RPBE gives a 2D form of SnNbS₄ (P2/m) (3 layers thick) an electronic density of states near the Fermi level (within about 0.2 eV) of 0.444 states/eV per atom.
PBEsol predicts that Cd₂BaSb₂ (P3̄m1) (remark: doubtful) has an electronic density of states near the Fermi level (within about 0.2 eV) of 0.038 states/eV per atom.
PBEsol gives the (100) surface plane of Pt₃W (I4/mmm) (t_film = 7.8 Å) an electronic density of states near the Fermi level (within about 0.2 eV) of 0.634 states/eV per atom.
r2SCAN predicts that the (100) surface plane of CoRuSi₂ (P2₁) (t_film = 4.6 Å) has an electronic density of states near the Fermi level (within about 0.2 eV) of 0.591 states/eV per atom, a DOS spin polarization near EF of -21.02 % and a highest spin moment of any atom of 1.048 μB.
PBEsol gives the (001) surface plane of alpha-tungsten disilicide (t_film = 3.9 Å) an electronic density of states near the Fermi level (within about 0.2 eV) of 1.152 states/eV per atom.
revPBE predicts that FePd (iron palladium) (R3̄m) has an electronic density of states near the Fermi level (within about 0.2 eV) of 0.923 states/eV per atom, a mean Fermi speed of 3.666 10⁵ m/s, a DOS spin polarization near EF of -70.17 % and a highest spin moment of any atom of 2.961 μB. In the lab, FePd (P4/mmm) shows an ordered moment of 3.01 μB (for Fe, extrapolated from room temperature to 0 K, by neutron diffraction).
r2SCAN gives the (110) surface plane of AlNiAg (I4mm) (t_film = 6.4 Å) an electronic density of states near the Fermi level (within about 0.2 eV) of 0.382 states/eV per atom.
rev-vdW-DF2 gives 3R-niobium disulfide an electronic density of states near the Fermi level (within about 0.2 eV) of 0.870 states/eV per atom and a mean Fermi speed of 2.500 10⁵ m/s.
PBEsol gives the (100) surface plane of Ag₂SrSi₂ (I4/mmm) (t_film = 6.5 Å) (remark: doubtful) an electronic density of states near the Fermi level (within about 0.2 eV) of 0.350 states/eV per atom.
PW91 predicts that FeNi₃ (I4/mmm) has an electronic density of states near the Fermi level (within about 0.2 eV) of 0.959 states/eV per atom, a mean Fermi speed of 2.497 10⁵ m/s, a DOS spin polarization near EF of -67.98 % and a highest spin moment of any atom of 2.751 μB. Experiment gives FeNi3 (Pm-3m) an ordered moment of 2.75 μB (for Fe, neutron diffraction).
revPBE gives the (110) surface plane of Ga₂CdPdSr (P4/nmm) (t_film = 8.8 Å) (remark: doubtful) an electronic density of states near the Fermi level (within about 0.2 eV) of 0.429 states/eV per atom.
r2SCAN+rVV10 predicts that the (001) surface plane of alpha-VSr₂O₄ (t_film = 12.6 Å) has an electronic density of states near the Fermi level (within about 0.2 eV) of 0.325 states/eV per atom, a DOS spin polarization near EF of 96.18 % and a highest spin moment of any atom of 0.781 μB.
LDA gives the (110) surface plane of GaSc (Pm3̄m) (t_film = 9.5 Å) an electronic density of states near the Fermi level (within about 0.2 eV) of 0.831 states/eV per atom.
PBEsol predicts that the (010) surface plane of Mo₂W₃ (Fmmm) (t_film = 8.9 Å) has an electronic density of states near the Fermi level (within about 0.2 eV) of 0.840 states/eV per atom.
PBEsol predicts that TiSi (Cmmm) has an electronic density of states near the Fermi level (within about 0.2 eV) of 0.541 states/eV per atom.
PBE predicts that half-Heusler PtMgSb has an electronic density of states near the Fermi level (within about 0.2 eV) of 0.428 states/eV per atom and a mean Fermi speed of 7.728 10⁵ m/s.
PBEsol gives the (100) surface plane of ZrCo₂Si₂ (I4/mmm) (t_film = 7.4 Å) an electronic density of states near the Fermi level (within about 0.2 eV) of 1.013 states/eV per atom.
PBEsol predicts that the (112̄0) surface plane of Al₂CuNiPt (P3m1) (t_film = 6.1 Å) has an electronic density of states near the Fermi level (within about 0.2 eV) of 0.455 states/eV per atom.
PBEsol predicts that the (101) surface plane of Pb₂Rh (I4/mcm) (t_film = 6.6 Å) has an electronic density of states near the Fermi level (within about 0.2 eV) of 0.553 states/eV per atom.
r2SCAN predicts that the (001) surface plane of Ga₂Co (P4/mmm) (t_film = 22.8 Å) has an electronic density of states near the Fermi level (within about 0.2 eV) of 0.437 states/eV per atom.
r2SCAN predicts that the (100) surface plane of Pd₂CaAs₂ (I4/mmm) (t_film = 6.4 Å) has an electronic density of states near the Fermi level (within about 0.2 eV) of 0.386 states/eV per atom.
PW91 predicts that a (010)-oriented film of Ga₈ZnPt (≈12-Å-thick layer with the outermost Ga substituted by Ge, indices in the ordered crystal's lattice basis) has an electronic density of states near the Fermi level (within about 0.2 eV) of 0.433 states/eV per atom.
rev-vdW-DF2 predicts that a sheet of Ge2C3 (R3m) (2 layers) has an electronic density of states near the Fermi level (within about 0.2 eV) of 0.129 states/eV per atom.
LDA gives Al₄CuRu (I422) an electronic density of states near the Fermi level (within about 0.2 eV) of 0.490 states/eV per atom.